Computed values

compound	space group	case	method	remark	result	expt.
Nb₂W₂Mo	C2/m	(100) surface plane, 19.7 Å film	PET-MAD-S 1.6 (machine-learned potential)	-	surface energy σ 3.41 J m-2	-
ordered Ga₀.₂₅Al₀.₇₅N	Cm	(010) surface plane, 4.7 Å film	HSE06@PBE	-	electron affinity (EA) 3.23 eV	-
InGaS3	C2/m	-	PBEsol	-	calculated E_gap 0.69 eV	InGaS3 (P61): band gap 2.73 eV (imaging spectroscopic ellipsometry)
cubic Na3SbSe4	I-43m	(001) surface, 11.1 Å film	revPBE+D3(BJ)	doubtful: it includes the strain energy of another functional's geometry	surface energy σ 0.55 J m-2	-
Fe2CoAl	P4/mmm	(110) surface, 7.7 Å film	MACE-MPA-0 (machine-learned potential)	-	surface energy σ 1.97 J m-2	-
bcc elemental iron	-	(110) surface plane, 11.9 Å film	PBEsol	-	workfunction 4.96 eV	work function 5 eV (single crystal, (110) face, clean surface)
sodium yttrium tetrafluoride (NaYF₄)	R3̄m	substitutional Sc impurity at the Y site, 1 in 4	HSEsol	-	calculated widest gap in the density of states around EF 8.317 eV; calculated HOMO-LUMO gap 8.317 eV	-
ordered Sn₀.₅Ge₀.₅SeS	C2	-	PET-OMat-S (machine-learned potential)	-	Voigt–Reuss–Hill shear modulus 8.49 GPa; Young's modulus E in the Hill approximation 22.35 GPa; Γ-point frequency of the computational cell's topmost phonon branch 360.2 cm-1; mixing enthalpy with respect to I4̄ SnGeS₄ and I4̄ SnGeSe₄ 1.688 meV atom⁻¹	-
NaAgO	F4̄3m	(110) surface plane, 10.1 Å film	r2SCAN	-	ionisation energy 3.49 eV	-
Nb₂W₃C₂N₃	P3m1	substitutional Hf impurity at the Nb site (next to 6 C), 25% Hf	PBEsol	-	unit cell dimension a 2.923 Å; unit-cell edge length c 14.26 Å; average distance from the dopant site to its 6 nearest neighbors 2.328 Å; relative variation of the volume per atom 0.893 %	-
hexagonal CsMgCl3	P63/mmc	(11-20) surface, 11.2 Å film	PBE	-	calculated E_gap 4.57 eV	bulk CsMgCl3 (P63/mmc): band gap 8.5 eV
FeCoB	Fmmm	-	revPBE	-	net magnetic moment μ 0.91 Bohr magnetons per atom	-
molybdenum (Mo)	-	slab cut parallel to the (111) plane, about 10 Å thick, with W for the outermost Mo	PBE	-	density of states N(E) averaged over approximately EF ± 0.2 eV 0.688 states/eV per atom	-
ruthenium metal (Ru)	-	slab cut parallel to the (0001) plane, about 9 Å thick	r2SCAN	-	density of states N(E) averaged over approximately EF ± 0.2 eV 1.225 states/eV per atom	-
ordered Ga₀.₅In₀.₅As₀.₅Sb₀.₅	Pmm2	-	PBE	-	unit cell dimension a 4.362 Å; lattice constant b 4.399 Å; unit-cell edge length c 6.227 Å	-
4H-cadmium(II) iodide	-	isolated sheet, 3 layers	r²SCAN+D3(BJ)	-	ionisation energy 6.61 eV	-